MACE-MPA-0 (machine-learned potential) predicts that LaLuO3 (lanthanum lutetium oxide) (R-3c) has a mean atomic volume of 14.8 Å3/atom.
r2SCAN predicts that SbOBr3 (C2/m) has a calculated energy gap of 0.16 eV.
PBE predicts that AlB3N4 (R3m) (at a pressure of 3 GPa) has an a-axis lattice constant of 2.702 angstrom, a c of 26.65 angstrom, a ρ of 3.413 g/cm³ and an average nearest-neighbour interatomic distance of 1.579 angstrom.
PBE gives KNaNiF4 (Fmm2) (ε_biax = -1% in the (001) plane) a largest on-site spin moment of 1.578 Bohr magnetons, an E_strained − E_unstrained of 1.352 meV per atom and a ⟨σ_∥⟩ (tension positive) of -1.152 GPa.
CHGNet 0.3.0+D3(BJ) (machine-learned potential) gives Mg2SSe (R3m) a Voigt–Reuss–Hill shear modulus of 4.93 GPa, a Young's modulus (Voigt–Reuss–Hill average) of 14.25 GPa, a single-crystal elastic constant C11 of 48.61 GPa, a single-crystal elastic constant C12 of 38.68 GPa, a single-crystal elastic constant C13 of 39.61 GPa and a single-crystal elastic constant C33 of 71.07 GPa.
PBE predicts that TlTaO4 (Cmc21) (-0.8% biaxial strain in the (001) plane) has a mean atomic volume of 14.1 Å3/atom.
r2SCAN gives RuCo2Si6 (Immm) (at a pressure of 10 GPa) a density of states within about 0.2 eV of the Fermi energy of 0.391 states/eV per atom.
PBEsol gives TiO2 (titanium(IV) oxide) (Fd-3m) (remark: without LO-TO splitting) a top zone-centre optical mode of 990 cm-1. As measured, TiO2 (rutile, P42/mnm) has a highest zone-centre phonon of 826 cm⁻¹ (single crystal, B2g mode).
PBE gives a 2D sheet of SnSb2S2Te2 (ε_biax = +1% in plane) (remark: doubtful: the k-points may have missed a band edge, or a crossing of bands) a calculated energy gap of 0.36 eV.
PBE+D3(BJ) predicts that Tl2Ga2Se3Te (P3m1) has a mean atomic volume of 28.6 Å3/atom.
LDA predicts that Ba2SnTiO6 (P4mm) (under +1.5% shear between [001] and [100]) has a calculated E_g (direct) of 2.962 eV.
PBE predicts that YScAlN3 (P3m1) has a calculated E_g (direct) of 1.528 eV.
PET-MAD-S 1.6 (machine-learned potential) predicts that AgInTe2 (silver indium ditelluride) (R-3m) has a bulk modulus B of 49 GPa. Experimentally, AgInTe2 (I-42d) has a bulk modulus of 34.01 GPa (powder).
PBEsol predicts that perovskite Ti3AlC has a formation energy per atom of -0.65 eV atom⁻¹.
PW91 gives Pb2RuZrO6 (I4/m) a density of states within about 0.2 eV of the Fermi energy of 0.288 states/eV per atom, a spin polarization near E_F of -92.98 % and a largest on-site spin moment of 1.360 Bohr magnetons.
AM05 gives AgZr2 (I4/mmm) (remark: doubtful: it includes the strain energy of another functional's geometry) a formation energy per atom of -0.11 eV atom⁻¹.
PBEsol predicts that HfSi2O6 (C222) has a formation energy per atom of -3.01 eV atom⁻¹.
PBE gives NdCoGa3 (Pm-3m) a formation energy per atom of -0.45 eV atom⁻¹.
PBEsol predicts that Hf3TiC4 (Cmmm) has a density of states within about 0.2 eV of the Fermi energy of 0.144 states/eV per atom.
PBE gives half-Heusler TiPtGe (+0.8% uniaxial deformation along [001]) a mean atomic volume of 17.9 Å3/atom.
SevenNet-0 (machine-learned potential) gives HfTi2SiO8 (Pmmm) (at a pressure of 2.5 GPa) a mean atomic volume of 10.5 Å3/atom.
r²SCAN+D3(BJ) gives NbCl5 (niobium(V) chloride) (P21/c) (remark: without LO-TO splitting) a top zone-centre optical mode of 446 cm-1.
PBE predicts that ordered CdS0.5Se0.5 (P63mc) (with the lattice vectors of Hg2SSe) has a calculated E_g (direct) of 0.529 eV.
vdW-DF-C09 predicts that Sc2Ge2Te5 (P-3m1) has an average electron effective mass of 0.49 m_0.
PBE gives HfSi2GeO8 (P2/m) an average electron effective mass of 0.56 m_0.
PBEsol gives a sheet of WSe2 (-0.5% biaxial strain in its plane) a softest optical mode frequency at q = 0 (negative if unstable) of 175.0 cm-1.
PBE predicts that cubic perovskite barium metatitanate (ε_biax = +1% in the (111) plane) has an a-axis lattice constant of 4.050 angstrom, a ρ of 5.832 g/cm³, an average nearest-neighbour interatomic distance of 2.190 angstrom, a minimum distance from Ti to its nearest neighbors of 2.025 angstrom, a longest Ti bond length in the first coordination shell of 2.025 angstrom and a strain perpendicular to the (111) plane of -0.502 %. In experiments on unstrained BaTiO3 (cubic perovskite, Pm-3m), a = 4 Å (high-temperature paraelectric phase) and the density is 6 g/cm³.
CHGNet 0.3.0 (machine-learned potential) gives stannite-type copper zinc tin sulphide (ε_biax = +1.6% in the (001) plane) an E_strained − E_unstrained of 1.005 meV per atom and a ⟨σ_∥⟩ (tension positive) of 0.466 GPa.
LDA gives delta-niobium(III) nitride a density of states within about 0.2 eV of the Fermi energy of 0.481 states/eV per atom and a ⟨v_F⟩ of 8.420 10⁵ m/s.
r2SCAN gives ScTaO4 (scandium orthotantalate) (P-4m2) (with the lattice vectors of TiTaO4) a calculated E_g (direct) of 3.363 eV.
WC predicts that AlB2-type NbB2 (P6/mmm) (+1.5% uniaxial strain along [1-100]) has a density of states within about 0.2 eV of the Fermi energy of 0.338 states/eV per atom and a ⟨v_F⟩ of 8.099 10⁵ m/s.
PBE predicts that PtPdSn2 (P-3m1) has a formation energy per atom of -0.54 eV atom⁻¹.